ZrSn3O8 [Pmmm]
functional: r2SCAN, at 300 K with vibrations
vibrationally corrected r²SCAN volume at 300 K: 12.40 Å³/atom

HoTm6S8 [Fm-3m]
functional: r2SCAN, at 300 K with vibrations
vibrationally corrected r²SCAN volume at 300 K: 21.26 Å³/atom

ScSnSbO6 [Cmmm]
functional: r2SCAN, at 300 K with vibrations
vibrationally corrected r²SCAN volume at 300 K: 12.06 Å³/atom

hexagonal Li3P
functional: r2SCAN+rVV10, at 300 K with vibrations
vibrationally corrected r²SCAN volume at 300 K: 14.97 Å³/atom
experiment: volume 14.63 Å³/atom (167 K, diffraction)

B21O24N5 [R32]
functional: r2SCAN, at 300 K with vibrations
vibrationally corrected r²SCAN volume at 300 K: 17.09 Å³/atom

hexagonal C40 TiSi2
functional: r2SCAN, at 300 K with vibrations
vibrationally corrected r²SCAN volume at 300 K: 14.14 Å³/atom
experiment: TiSi2 (Fddd): volume 14.14 Å³/atom (diffraction)

AuGe2 [Pbca, #61]
functional: r2SCAN, at 300 K with vibrations
vibrationally corrected r²SCAN volume at 300 K: 19.86 Å³/atom

ZrSn2O6 [P42/mnm, #136]
functional: r2SCAN, at 300 K with vibrations
vibrationally corrected r²SCAN volume at 300 K: 12.47 Å³/atom